First-principles data

## MgCd4Te5 (R3m)
r2SCAN and r2SCAN+rVV10 results
static k value: 10

## ilmenite CdTiO$_{3}$ (R$\bar{3}$, no. 148)
DFT-r2SCAN results
static k value: 21
measured: static permittivity = 20 (powder, along c, infrared reflectance)

## Mg$_{2}$Mn$_{3}$O$_{8}$ (R$\bar{3}$m, no. 166)
r2SCAN+U and HSE06 results
static k value: 13

## α-Mg$_{2}$C$_{3}$
DFT-r2SCAN results
static k value: 10

## suzukiite (BaVSi$_{2}$O$_{7}$)
r2SCAN+U and HSE06 results
static k value: 7

## Zn$_{4}$MnTe$_{5}$ (I$\bar{4}$, no. 82)
r2SCAN+rVV10 and PBEsol+U results
static k value: 11

## KMoO(PO4)Cl (P4/nmm)
r2SCAN+U and HSE06 results
remark: has imaginary modes
static k value: 9

## Sr(OH)$_{2}$·H$_{2}$O (Pmc2$_{1}$, no. 26)
r2SCAN and r2SCAN+rVV10 results
static k value: 7

## CaSnO3 (R-3)
DFT-r2SCAN results
static k value: 10
measured: CaSnO3 (Pnma): static permittivity = 14 (ceramic)

## Bi$_{2}$Sb$_{2}$Te$_{3}$Se$_{3}$ (R3m, no. 160)
r2SCAN and r2SCAN+rVV10 results
static k value: 80

## Rb3CoF6 (C2/m)
r2SCAN+U and HSE06 results
static k value: 7

## Li$_{2}$Mg$_{2}$Si$_{4}$O$_{11}$ (P$\bar{1}$, no. 2)
DFT-r2SCAN results
static k value: 9

## CsTbCdSe3 (Cmcm)
r2SCAN and r2SCAN+rVV10 results
static k value: 11

## CaTi$_{3}$O$_{7}$ (Pnma, no. 62)
DFT-r2SCAN results
static k value: 10

## SrMg$_{2}$As$_{2}$ (P$\bar{3}$m1, no. 164)
r2SCAN and r2SCAN+rVV10 results
static k value: 13

## MnGa$_{4}$O$_{8}$ (C2/m, no. 12)
r2SCAN+U and HSE06 results
static k value: 12

## K$_{2}$MnF$_{6}$ (Fm$\bar{3}$m, no. 225)
r2SCAN+U and HSE06 results
static k value: 5

## NiAu$_{2}$InO$_{6}$ (C2/c, no. 15)
r2SCAN+U and HSE06 results
static k value: 12

## Ag$_{2}$HgSiSe$_{3}$S (Cm, no. 8)
r2SCAN and r2SCAN+rVV10 results
static k value: 14

## Ag$_{2}$Cr$_{2}$SbS$_{6}$ (C2/m, no. 12)
r2SCAN and HSE06 results
static k value: 11

## Ni5O8 (C2/m)
PBEsol+U results
static k value: 14

## Ag$_{3}$VSe$_{4}$ (P$\bar{4}$3m, no. 215)
r2SCAN and r2SCAN+rVV10 results
static k value: 7

## double perovskite Ba$_{2}$CaTeO$_{6}$
DFT-r2SCAN results
static k value: 17

## LiNb$_{3}$O$_{8}$ (P2$_{1}$/c, no. 14)
DFT-r2SCAN results
static k value: 34
measured: static permittivity = 34 (ceramic, at microwave frequency)